Benchmark for Mn2Te3O8 (C2/c)

Volume
- calculated, DFT-HSE06: 16.01 Å³/atom
- calculated, r²SCAN+U: 15.88 Å³/atom
- calculated, PBE+U: 16.56 Å³/atom
- calculated, r²SCAN+rVV10: 15.27 Å³/atom
- calculated, DFT-r2SCAN: 15.68 Å³/atom
- calculated, r²SCANh: 15.68 Å³/atom
- expt.: 15.67 Å³/atom (diffraction)